formula	space group	system	theory	remark	result	lab value
tetragonal ZnSiN₂	I4̄2d, no. 122	biaxial ε∥ = -2%, (110) plane	PET-OMat-S (machine-learned potential)	-	wavenumber of the lowest-lying optical phonon at the Brillouin zone centre (negative if imaginary) 174.2 cm-1	-
Bi2Te2S	C2/m	-	DD-RSH-CAM	-	computed band gap Eg 0.62 eV	Bi2Te2S (R-3m): band gap = 0.22 eV (polycrystal, from the Seebeck coefficient against temperature)
tetragonal La₃Cu	P4/mmm, no. 123	-	DFT (PBEsol)	-	formation energy per atom -0.04 eV per atom	-
orthorhombic Ga₅As₂Sb₃	Imm2, no. 44	at the lattice parameters of Al₅As₂Sb₃	PET-OMat-S (machine-learned potential)	-	wavenumber of the lowest-lying optical phonon at the Brillouin zone centre (negative if imaginary) 46.03 cm-1	-
tetragonal BaSrPt	I4mm, no. 107	-	DFT (PBEsol)	-	speed of sound (shear waves, polycrystal) 1.330 km s⁻¹; ΘD (elastic) 136.0 K	-
tetragonal Ag₃Sn	I4/mmm, no. 139	-	DFT (PBEsol)	-	DOS near EF (about ±0.2 eV) 0.281 states/eV per atom; average Fermi velocity 9.337 10⁵ m/s; free-carrier plasma energy averaged over all directions 6.928 eV; intraband plasma frequency ωp (E ∥ ab) 7.253 eV; ħω_p,c 6.227 eV; direction-averaged resistivity scaling figure of merit (ρ0λ) 11.03 10⁻¹⁶ Ω m²	-
tetragonal InSn	P4/mmm, no. 123	-	PBEsol+SOC	-	DOS near EF (about ±0.2 eV) 0.552 states/eV per atom	-
Mg2Zn3S3Te2	R3m	-	CAM-B3LYP	doubtful: the k-mesh, or the interpolation on it, may be too coarse	computed lowest direct band-gap energy E_dir 4.950 eV	-
tetragonal La₂Co₂O₃S₂	I4/mmm, no. 139	-	mBEEF	not the ground state	DOS near EF (about ±0.2 eV) 0.207 states/eV per atom; spin polarization around the Fermi energy -93.34 %; maximum spin magnetic moment on a single atom 2.538 Bohr magnetons	-
rhombohedral Sc₂ZnAl₃	R3̄m, no. 166	biaxial ε∥ = -0.75%, (0001) plane	HSE06 hybrid DFT	-	wavenumber of the lowest-lying optical phonon at the Brillouin zone centre (negative if imaginary) 125.5 cm-1	-
orthorhombic Hf₂ZrNbN₄	Pmmm, no. 47	-	LDA (VWN)	-	DOS near EF (about ±0.2 eV) 0.338 states/eV per atom	-
trigonal BeZnSe₂	P3m1, no. 156	-1.5% uniaxial strain parallel to [0001]	RS-DDH	-	computed lowest direct band-gap energy E_dir 3.531 eV	-